{"compound": "Rb3KZn2Sn2", "space_group": "#6", "method": "DFT (PBEsol)", "average volume per atom [Å^3/atom]": 37.1}
{"compound": "Zr5Ru4Cu", "space_group": "#123", "method": "PET-OMAD-S (machine-learned potential)", "average volume per atom [Å^3/atom]": 16.9}
{"compound": "SrCaTe4", "space_group": "#125", "method": "PET-MAD-S 1.6 (machine-learned potential)", "average volume per atom [Å^3/atom]": 33.2}
{"compound": "rock-salt AmP", "method": "rVV10", "average volume per atom [Å^3/atom]": 24.2, "experimental value": "volume = 23.29 Å³/atom (diffraction)"}
{"compound": "TeO2", "space_group": "Fdd2", "method": "hybrid DFT (HSE06)", "average volume per atom [Å^3/atom]": 16.4, "experimental value": "TeO2 (P41212): volume = 14.66 Å³/atom (diffraction)"}
{"compound": "Ti5WGe2Si2", "space_group": "#65", "method": "PET-OMAD-S (machine-learned potential)", "average volume per atom [Å^3/atom]": 15.0}
{"compound": "AuCu5AgIn2", "space_group": "#8", "method": "DFT (r2SCAN)", "average volume per atom [Å^3/atom]": 14.9}
{"compound": "Pb4Cd3Te3Se4", "space_group": "#8", "method": "SevenNet-l3i5 (machine-learned potential)", "average volume per atom [Å^3/atom]": 29.8}
{"compound": "Ir2ZnGa", "space_group": "P4/mmm", "method": "DFT (r2SCAN)", "average volume per atom [Å^3/atom]": 13.6}
{"compound": "La2OsFeSi4", "space_group": "Pm", "method": "DFT (PBEsol)", "average volume per atom [Å^3/atom]": 18.2}
{"compound": "CuGa2PSeS", "space_group": "#20", "method": "hybrid DFT (HSE06)", "average volume per atom [Å^3/atom]": 20.5}
{"compound": "Fe2PdPt5", "space_group": "I4/mmm", "method": "DFT (PBEsol)", "remark": "not the ground state", "average volume per atom [Å^3/atom]": 14.3}
{"compound": "Ba3NF3", "space_group": "P21/m", "method": "hybrid DFT (HSE06)", "average volume per atom [Å^3/atom]": 22.9}
{"compound": "Sn6TeS8", "space_group": "#8", "method": "r²SCAN+rVV10", "average volume per atom [Å^3/atom]": 24.2}
{"compound": "Sn6Te3SeS4", "space_group": "#1", "method": "PET-OMat-S (machine-learned potential)", "average volume per atom [Å^3/atom]": 30.0}
{"compound": "Na3LiNpO5", "space_group": "#8", "method": "DFT (PBEsol)", "average volume per atom [Å^3/atom]": 12.3}